First-principles data

SrLaAg2Ga2 [P-3m1] by r²SCAN => density of states N(E) averaged over approximately EF ± 0.2 eV 0.897 states/eV per atom
Hf2InGa [P4/mmm] by HISS => density of states N(E) averaged over approximately EF ± 0.2 eV 0.433 states/eV per atom, Hill shear modulus 67.48 GPa, aggregate Young's modulus Y (VRH) 169.3 GPa, C11 217.1 GPa, C12 62.54 GPa, C13 69.91 GPa
Ga2AlNSb2 [P3m1] by MS-PBEl => density of states N(E) averaged over approximately EF ± 0.2 eV 0.198 states/eV per atom
Nb2W5 [R-3m], (0001) biaxial strain, ε∥ = +1%, ε⊥ = 0 by vdW-DF3-opt2 => density of states N(E) averaged over approximately EF ± 0.2 eV 0.404 states/eV per atom, strain energy 5.035 meV atom⁻¹, mean in-plane stress σ∥ (positive = tensile) 5.871 GPa
Mg3Zr2Ru [P4/mmm] by HSE12+SOC => density of states N(E) averaged over approximately EF ± 0.2 eV 0.727 states/eV per atom
NiSi [I41/amd] by HISS => density of states N(E) averaged over approximately EF ± 0.2 eV 0.290 states/eV per atom, mean carrier speed at the Fermi energy 5.672 10⁵ m/s
MgAuZn2Se4 [I-42m], +2.4% biaxial strain in the (001) plane, other dimensions held by DFT-LDA => density of states N(E) averaged over approximately EF ± 0.2 eV 0.658 states/eV per atom
Zr6IrPd [I4/mmm] by MS-B86bl => density of states N(E) averaged over approximately EF ± 0.2 eV 0.884 states/eV per atom
KNi2Se2 [I4/mmm], at 8 GPa by GGA-PBEsol => density of states N(E) averaged over approximately EF ± 0.2 eV 0.945 states/eV per atom, unscreened plasma energy averaged over polarisation directions 3.583 eV, basal-plane Drude plasma energy ħω_p 3.915 eV, ħω_p,c 2.804 eV, bulk resistivity × MFP, directional mean 12.35 10⁻¹⁶ Ω m², ρ0λ within the basal plane 9.842 10⁻¹⁶ Ω m²
Co2ZrGe2 [I4/mmm], -0.8% biaxial strain in the (110) plane by r²SCAN => density of states N(E) averaged over approximately EF ± 0.2 eV 0.532 states/eV per atom, strain energy 2.020 meV atom⁻¹, mean in-plane stress σ∥ (positive = tensile) -2.914 GPa
fcc gold, +1.5% [001] uniaxial strain by r²SCAN => density of states N(E) averaged over approximately EF ± 0.2 eV 0.270 states/eV per atom, mean carrier speed at the Fermi energy 14.27 10⁵ m/s, unscreened plasma energy averaged over polarisation directions 9.133 eV, basal-plane Drude plasma energy ħω_p 9.130 eV, ħω_p,c 9.138 eV, bulk resistivity × MFP, directional mean 8.520 10⁻¹⁶ Ω m² [experimental value: unstrained Au (Fm-3m): plasma energy 9.03 eV (Drude fit by eye to infrared optical constants), plasma energy 8.6 eV (Drude fit to optical data), plasma energy 9.1 eV (Drude model parameter)]
Ru2Ni3Ag [P4/mmm], in the unit cell of Fe2Ni3Ag by GGA-PBEsol => density of states N(E) averaged over approximately EF ± 0.2 eV 1.244 states/eV per atom
Y2HfNiCu2Al3 [Amm2] by r²SCAN+rVV10 => density of states N(E) averaged over approximately EF ± 0.2 eV 0.688 states/eV per atom
SrYPb4 [I-4m2] by r²SCAN => density of states N(E) averaged over approximately EF ± 0.2 eV 0.514 states/eV per atom
AgCuIn [I4mm], -1.5% equibiaxial strain in (100) by WC => density of states N(E) averaged over approximately EF ± 0.2 eV 0.258 states/eV per atom, mean carrier speed at the Fermi energy 11.49 10⁵ m/s, strain energy 0.474 meV atom⁻¹, mean in-plane stress σ∥ (positive = tensile) 0.079 GPa
Rh2GeSb [Pmc21] by vdW-DF-cx => density of states N(E) averaged over approximately EF ± 0.2 eV 0.191 states/eV per atom
Zr2Hf3Ir [R-3m] by r²SCAN => density of states N(E) averaged over approximately EF ± 0.2 eV 0.975 states/eV per atom
Zr2MoTiSi4 [Pm] by HSE => density of states N(E) averaged over approximately EF ± 0.2 eV 0.359 states/eV per atom
IrRh3 [P4/mmm] by MS2 => density of states N(E) averaged over approximately EF ± 0.2 eV 1.111 states/eV per atom, mean carrier speed at the Fermi energy 5.144 10⁵ m/s
HgP2 [P6_3/mmc], at a pressure of 4 GPa by DFT-LDA (remark: doubtful: it relaxed to a cell whose proportions differ from the given one's by over 8%) => density of states N(E) averaged over approximately EF ± 0.2 eV 0.234 states/eV per atom
Pb4CGe3 [P-4m2], +1.5% biaxial strain in the (001) plane by rev-vdW-DF2 => density of states N(E) averaged over approximately EF ± 0.2 eV 0.275 states/eV per atom, strain energy 2.270 meV atom⁻¹, mean in-plane stress σ∥ (positive = tensile) 0.759 GPa
nickel diselenide (NiSe2) [P-3m1] by r²SCAN+D3(BJ) => density of states N(E) averaged over approximately EF ± 0.2 eV 0.434 states/eV per atom, mean carrier speed at the Fermi energy 4.969 10⁵ m/s
CaNiAg [Imma] by rev-vdW-DF2 => density of states N(E) averaged over approximately EF ± 0.2 eV 0.474 states/eV per atom
Ti2RuZn [P4/mmm], -2% [001] uniaxial strain by r²SCAN => density of states N(E) averaged over approximately EF ± 0.2 eV 0.394 states/eV per atom, mean carrier speed at the Fermi energy 3.472 10⁵ m/s, strain energy 2.474 meV atom⁻¹, axial stress under uniaxial loading (tensile positive) -2.768 GPa